hexagonal Na3Sb / r2SCAN+rVV10 / mean mass of the heavier carrier: 1.42 mₑ / contrast between the electrons' and the holes' directions: 3.9
Pb2WO5 [C2/m] / G0W0 with spin-orbit coupling / calculated band gap: 4.6 eV; vs measured: optical gap = 3.9 eV (at an unstated temperature, by ultraviolet and visible reflectance, on a powder)
Sr2CoSeO6 [Fm-3m] / r2SCAN / net magnetic moment: 0.0 μB/atom
Zr5Te4 [I4/m] / r2SCAN / net magnetic moment: 0.0 μB/atom
LiRaP [P4/nmm] / r2SCAN+rVV10 with independent particles and HSE06's gap, where absorption reaches 1 per μm / photon energy at which absorption reaches 1 per μm: 0.85 eV
K4B3N3 [P321] / r2SCAN / formation energy: -0.8 eV/atom
LiUO2(BO3) [P-1] / r2SCAN+rVV10 / static dielectric constant: 9
KSr2Cu2 [P-6m2] / PBEsol / phonon-limited resistivity at 300 K: 9 μΩ cm
ordered In0.5Ga0.5Se0.5S0.5 [P-6m2] / r2SCAN+rVV10 / calculated Kane energy of the transition across the least direct gap: 2.74 eV
Na2Ti2Sb2O [I4/mmm] / r2SCAN / largest atomic moment: 0.57 μB / magnetisation: 0.00 T / size of the spin polarisation at Fermi level: 0.0 % / lead of parallel spins over the best other order: -28 meV per magnetic atom
NaBeAs2 [P4/nmm] / r2SCAN+rVV10 / formation energy: -0.3 eV/atom
MgPtGa2 [Fm-3m] / r2SCAN / width of the hyperbolic range of photon energy: 0.00 eV / chroma C*: 2 / lightness L*: 81 / redness a*: 1 / yellowness b*: 2 / least plasma energy over polarisations: 5.83 eV